Computed values

CdSnO3 (#167), +2% biaxial strain in the (0001) plane by LAK -> calculated lowest direct band-gap energy E_dir 1.560 eV; vs experiment: unstrained CdSnO3 (Pnma): optical gap 3.0 eV (at an unstated temperature)
TiZrN2 (C2/m) by r2SCAN -> shortest Zr nearest-neighbour distance 2.220 Å, maximum first-shell bond length around zirconium 2.292 Å
RbKNaSb (P63mc) by PBEsol -> electron band mass 0.11 m₀
UAl2 (#227), +1% uniaxial strain along [001] by r2SCAN (remark: doubtful) -> atomic volume 19.1 Å^3/atom
TaNi4Al5 (#123), +0.5% biaxial strain in the (001) plane by r2SCAN -> unit cell dimension a 2.879 Å, lattice constant c 15.32 Å, crystal density 7.201 g/cm^3, mean NN distance 2.512 Å, shortest Ni nearest-neighbour distance 2.467 Å, maximum first-shell bond length around nickel 2.484 Å
Cs2NaScCl6 double perovskite, +1% biaxial strain in the (001) plane by HSE06 -> crystal density 3.007 g/cm^3, mean NN distance 2.777 Å, shortest Sc nearest-neighbour distance 2.490 Å, maximum first-shell bond length around scandium 2.502 Å, out-of-plane strain ε_⊥ for the (001) orientation -0.624 %
Mn3Co4Pt (P-4m2) by r2SCAN (remark: doubtful) -> density of electronic states g(E) within roughly 0.2 eV on either side of the Fermi level 0.431 states/eV per atom, spin polarization near E_F -44.44 %, largest atomic spin magnetic moment 3.887 Bohr magnetons
C16F8I2 (#14), at 8 GPa by LDA -> calculated bandgap energy 1.79 eV
ordered PbHgS1.5Te0.5 (#47) by PBEsol -> density of electronic states g(E) within roughly 0.2 eV on either side of the Fermi level 0.291 states/eV per atom
Ta2Te3 (#12), -0.5% uniaxial strain along [010] by r²SCAN+D3(BJ) -> atomic volume 26.2 Å^3/atom; vs experiment: unstrained Ta2Te3 (C2/m): volume 25.83 Å³/atom (diffraction)
Mn7Ru (#139) by PBEsol (remark: not the ground state; doubtful) -> atomic volume 10.8 Å^3/atom
CuSO4 (I-4) by HSE06 (remark: doubtful: it includes the strain energy of another functional's geometry) -> E_f -1.27 eV atom⁻¹; vs experiment: CuSO4 (orthorhombic, Pnma): formation enthalpy -769.9 kJ/mol (298 K)
Sr4In2Ge2BiAs (Pm) by r2SCAN -> density of electronic states g(E) within roughly 0.2 eV on either side of the Fermi level 0.082 states/eV per atom
TaPt6Sn (#123), on the lattice of TaPt6Ga by PBEsol -> bulk modulus B_0 313 GPa
C10H10Br4 (#14), at 4 GPa by r²SCAN+D3(BJ) (remark: without LO-TO splitting) -> maximum zone-center phonon frequency (no LO-TO splitting) 3216 1/cm
Ni3O2 (#63) by r2SCAN -> atomic volume 10.5 Å^3/atom